First-principles data

HSE06 gives HISTl2 (P4mm) (remark: without LO-TO splitting) a highest zone-center phonon frequency of 2697 cm⁻¹.
r2SCAN gives WGe (P213) (-1.5% uniaxial strain along [111]) (remark: without LO-TO splitting) a highest zone-center phonon frequency of 304 cm⁻¹.
When unstrained Sb2SeTe2 (rhombohedral tetradymite-type, R-3m) is measured, the highest zone-centre phonon is 168 cm⁻¹ (300 K, polarised micro-Raman). rVV10 predicts that tetradymite-type Sb2SeTe2 (sheared by +4.5% between the [1-100] and [0001] axes) (remark: without LO-TO splitting) has a highest zone-center phonon frequency of 168 cm⁻¹.
r2SCAN predicts that Al4N3P (P-43m) (+0.75% (001) biaxial strain) (remark: without LO-TO splitting) has a highest zone-center phonon frequency of 601 cm⁻¹.
rVV10 predicts that S2Se4Sn3 (P-3m1) (remark: without LO-TO splitting) has a highest zone-center phonon frequency of 294 cm⁻¹.
PBEsol gives MoNb2W (Cmm2) (remark: without LO-TO splitting) a highest zone-center phonon frequency of 239 cm⁻¹.
PET-OMat-S (machine-learned potential) predicts that MgPrZn (P-62m) (remark: without LO-TO splitting) has a highest zone-center phonon frequency of 235 cm⁻¹.
PET-OMat-S (machine-learned potential) predicts that Ca2Cu2In (Immm) (remark: without LO-TO splitting) has a highest zone-center phonon frequency of 179 cm⁻¹.
PET-MAD-S 1.6 (machine-learned potential) predicts that Cl6Rb3Y (R-3) (remark: without LO-TO splitting) has a highest zone-center phonon frequency of 265 cm⁻¹.
LDA gives AgAl3As2Se2 (P-4m2) (remark: without LO-TO splitting) a highest zone-center phonon frequency of 399 cm⁻¹.
PET-OMat-S (machine-learned potential) gives LaLiTe2 (P3m1) (remark: without LO-TO splitting) a highest zone-center phonon frequency of 299 cm⁻¹.
When unstrained TaS2 (2H, P63/mmc) is measured, the highest zone-centre phonon is 404 cm⁻¹ (single crystal, 300 K, Raman spectroscopy). rVV10 predicts that TaS2 (tantalum disulfide) (R-3m) (-1.6% (0001) biaxial strain) (remark: without LO-TO splitting) has a highest zone-center phonon frequency of 366 cm⁻¹.